Computed values

[r2SCAN] O3PTi, free-standing 2D crystal: electron work function = 4.27 eV
[PBEsol] layered lithium cobalt dioxide, +4.5% uniaxial strain along [0001], other dimensions held (remark: doubtful): mean electronic dielectric constant ε∞ = 8.680, long-wavelength index of refraction (isotropic average) = 2.946
[SevenNet-0 (machine-learned potential)] Nb3O8W (Cmmm, no. 65) (remark: doubtful: it relaxed to a cell whose proportions differ from the given one's by over 8%): bulk modulus B0 = 211 GPa
[PBE+D3(BJ)] FeNbS4 (P-6m2), spins alternating (10-10) planes: net spin moment = 0.00 μB/atom
[PBE] Co6FeMn (P4/mmm, no. 123): E_form = 0.05 eV/atom
[MACE-MPA-0 (machine-learned potential)] ordered Ge0.5Si2.5N4 (Pm, no. 6), +3% biaxial strain in the (001) plane: cell volume per atom = 11.3 Å³/atom
[r2SCAN] RhCo3Ni4Al8 (P4/mmm): cell volume per atom = 11.8 Å³/atom
[PBE] GaO3Sc (R32, no. 155): static dielectric constant ε0 = 20.1
[PBE] In2GaSb3 (I-4m2): cell volume per atom = 34.0 Å³/atom
[WC] CaLiSb (P4/nmm, no. 129), +3% biaxial strain in the (001) plane: wavenumber of the lowest-lying optical phonon at the Brillouin zone centre (negative if imaginary) = 80.73 1/cm
[MACE-MPA-0 (machine-learned potential)] LiNiAl2 (Fm-3m), at 2 GPa (remark: without LO-TO splitting): maximum zone-center phonon frequency (no LO-TO splitting) = 493 1/cm
[r2SCAN+rVV10] S2SeSn2Te (P3m1, no. 156): density of states within about 0.2 eV of the Fermi energy = 0.214 states/eV per atom
[LAK] ordered Mg0.5Zn0.5Li3 (P4/mmm, no. 123) (remark: doubtful: it includes the strain energy of another functional's geometry): E_form = -0.04 eV/atom
[PET-OMat-S (machine-learned potential)] CuGdSb (P6_3/mmc, no. 194): E_form = -0.72 eV/atom
[PBE] MgSb2Si (Pna2_1, no. 33) (remark: doubtful: it includes the strain energy of another functional's geometry): E_form = -0.05 eV/atom
[PBEsol] aluminium: cell volume per atom = 16.2 Å³/atom; vs measured: volume 16.41 Å³/atom (diffraction)
[PBEsol] LiNbO2S (Cc, no. 9), +2.25% biaxial strain in the (001) plane: longest Nb bond length in the first coordination shell = 2.190 Å, εzz (z normal to the (001) plane) = -2.161 %
[HSE06@PBE] cubic SrZrO3 (Pm-3m), at 7.5 GPa: calculated direct gap Eg,dir = 5.593 eV
[r2SCAN+D3(BJ)] SSeW (R3m, no. 160): cell volume per atom = 19.2 Å³/atom
[PET-OMAD-S (machine-learned potential)] Al5As2N2P (R3m, no. 160) (remark: without LO-TO splitting): maximum zone-center phonon frequency (no LO-TO splitting) = 693 1/cm
[revPBE] CdO (F-43m): G_Hill = 19.11 GPa, Young's modulus (Voigt–Reuss–Hill average) = 53.33 GPa, C11 = 96.36 GPa, C12 = 78.88 GPa, C44 = 32.04 GPa
[PBEsol] monoclinic indium digermanate, -0.5% uniaxial strain along [001]: cell volume per atom = 13.0 Å³/atom; vs measured: unstrained In2Ge2O7 (C2/m): volume 12.73 Å³/atom (300 K, diffraction)
[LDA] AgO3Ru (Fd-3m, no. 227), +1% uniaxial strain along [111]: density of states within about 0.4 eV of the Fermi energy = 0.769 states/eV per atom, total energy per atom referenced to zero strain = 0.649 meV atom⁻¹, σ (uniaxial, tension positive) = 1.983 GPa
[SevenNet-l3i5 (machine-learned potential)] AgCo2Ni (I4/mmm, no. 139): E_form = 0.31 eV/atom